DFT results

## I3F (Cmc21, #36)
r2SCAN+D4 results
theoretical Eg (direct): 1.600 eV

## MgHgZn2S4 (R3m)
r2SCAN results
theoretical Eg (direct): 1.415 eV

## Na2AgAsSe4 (I-4, #82)
DSH results
theoretical Eg (direct): 2.140 eV

## Ba2LaTaO6 (C2/m, #12), -3% biaxial strain in the (001) plane
MN12-SX results
theoretical Eg (direct): 5.343 eV

## rhombohedral bismuth selenide (R-3m, #166), +2.4% uniaxial strain along [11-20]
HSE06+D3(BJ) results
theoretical Eg (direct): 0.510 eV
E(ε) − E(0): 3.274 meV per atom
stress along the uniaxial loading direction (positive for tension): 1.593 GPa
lab value: unstrained Bi2Se3 (tetradymite, R-3m): band gap = 0.27 eV (298 K)

## wurtzite zinc selenide, +1% uniaxial strain along [11-20], other dimensions held
PBE0 results
theoretical Eg (direct): 3.042 eV
lab value: unstrained ZnSe (wurtzite, P63mc): band gap = 2.8 eV (300 K, direct)

## cubic BaF2 (Fm-3m), started as fluorite
HSE06 results
theoretical Eg (direct): 8.859 eV
lab value: smallest direct gap = 11.0 eV (far-UV reflectance)

## In3Al2P4Sb (Imm2, #44), +0.8% uniaxial strain along [100]
LDA results
theoretical Eg (direct): 0.625 eV